First-principles data

Compound  Symmetry  Case  Theory  Remark  Computed widest gap near the Fermi level [eV]  observed
dicalcium magnesium disilicate  No. 113  Au at the Mg position, 1 out of 4  DD-PBE0  doubtful  3.862  undoped Ca2MgSi2O7 (P-421m): optical gap = 7.0 eV (roughly, between 10 K and room temperature, from the excitation spectra of Eu²⁺)